{"formula": "MgZnO2", "sg": "P4mm", "case": "-1.5% uniaxial strain along [001]", "xc": "DFT (LDA)", "calculated bandgap [eV]": 2.00, "observed": "MgZnO2 (alloy, P63mc): band gap 4.5 eV (film)"}
{"formula": "MoO2Br2", "sg": "Cc", "case": "shear strain of +1.5% between the [001] and [010] directions", "xc": "HSE06@PBE", "calculated bandgap [eV]": 2.31}
{"formula": "ZrWN2", "sg": "P-6m2", "case": "at 7.5 GPa", "xc": "DFT (LDA)", "calculated bandgap [eV]": 0.00}
{"formula": "WTiN2", "sg": "P4/mmm", "xc": "AM05", "calculated bandgap [eV]": 0.00}
{"formula": "Ag3Cu2AuSn2", "sg": "R3m", "xc": "DFT-PBEsol", "calculated bandgap [eV]": 0.00}
{"formula": "Sn2Cu3Ni3", "sg": "Pm", "case": "uniaxial strain ∥ [100]: -3%, transverse dimensions constant", "xc": "DFT (LDA)", "calculated bandgap [eV]": 0.00}
{"formula": "Ga3Li", "sg": "Pm-3m", "xc": "DFT (r2SCAN)", "calculated bandgap [eV]": 0.00}
{"formula": "monoclinic CoGeO3", "case": "ferromagnetic order", "xc": "PBE0", "calculated bandgap [eV]": 3.59}